First-principles data

* Hf2ZrTiO8 (I-4): SevenNet-l3i5 (machine-learned potential) V/N 11.2 Å³/atom
* CoPtAl2 (Pmc2_1), at the lattice parameters of CoNiAl2: r2SCAN meta-GGA calculated electronic band gap 0.00 eV
* MnCoSe (F-43m): SevenNet-l3i5 (machine-learned potential) formation energy per atom -0.10 eV per atom
* PbBrI (P3m1), +1.6% biaxial strain parallel to (0001): r²SCANh calculated electronic band gap 3.23 eV
* WMoO6 (P4cc), -1.5% biaxial strain in the (100) plane, other dimensions held: CHGNet 0.3.0 (machine-learned potential) (remark: without LO-TO splitting) top zone-centre optical mode 986 cm^-1
* cubic perovskite BaZrO3: DFT (PBE) V/N 15.1 Å³/atom; vs lab value: volume 14.73 Å³/atom (diffraction)
* LiCuZr4Sb6 (I-42m), ε_[110] = -3%, uniaxial: DFT (PBEsol) average transverse strain 1.077 %
* T′-Sm2CuO4 (I4/mmm): DFT (PBEsol) density ρ 8.085 g cm⁻³, mean nearest-neighbour (NN) spacing 2.134 Å, lattice parameter along the a axis 3.869 Å, unit-cell parameter c 11.75 Å, mean Sm-site bond distance (CN = 4) 2.284 Å; vs lab value: a = 3.915, c = 11.972 Å (295 K, X-ray powder diffraction)
* NiIn2SnO6 (P-6m2): r2SCAN meta-GGA near-Fermi-level density of states (DOS, window half-width ≈ 0.2 eV) 0.131 states/eV per atom
* ScTe (Fm-3m): DFT (PBE) bulk modulus 64 GPa
* InTe (P6_3/mmc): rev-vdW-DF2 V/N 37.2 Å³/atom; vs lab value: InTe (Fm-3m): volume 29.22 Å³/atom (diffraction)
* HfTaN2 (Amm2), ε_[001] = +3%, uniaxial: PET-OMat-S (machine-learned potential) energy relative to the unstrained structure 13.22 meV atom⁻¹, uniaxial stress (tension positive) 12.57 GPa